Calculated properties

Crystal & Space group & Functional & Incompressibility [GPa] & observed \\
\hline
InNbO4 & P2/c & r²SCAN+rVV10 & 185 & bulk modulus = 179 GPa (powder, synchrotron X-ray diffraction under pressure) \\
PtGeS & Pca21 & r2SCAN meta-GGA & 147 & - \\
Li2CaMgAl2N4 & P-1 & r2SCAN meta-GGA & 113 & - \\
Mg4Rh2CuAgSb4 & Pc & r²SCAN+rVV10 & 88 & - \\
PbHfS3 & Pnma & r2SCAN meta-GGA & 32 & - \\
BaAl2Ge2 & Pnma & r2SCAN meta-GGA & 58 & - \\
ordered Ga0.5Al1.5Te3 & Pm & r²SCAN+rVV10 & 17 & - \\
alpha-NiS & P63/mmc & r2SCAN meta-GGA & 113 & bulk modulus = 156 GPa (NiAs type, diamond-anvil powder XRD) \\
ZrMnFe & Imma & r2SCAN meta-GGA & 79 & - \\
Rb3Pd9Ge4Si2 & Imma & r2SCAN meta-GGA & 92 & - \\
TiMoCrAl2C2 & R3m & r2SCAN meta-GGA & 164 & - \\
B-Nb2O5 & - & r2SCAN meta-GGA & 122 & - \\
Ti6Sn2H & I4/mmm & r2SCAN meta-GGA & 115 & - \\
Pd8GeS & P-4 & r²SCAN+rVV10 & 171 & - \\
Fe2Ge & P-3m1 & r2SCAN meta-GGA & 138 & - \\
FeCoAlB & F-43m & r2SCAN meta-GGA & 251 & - \\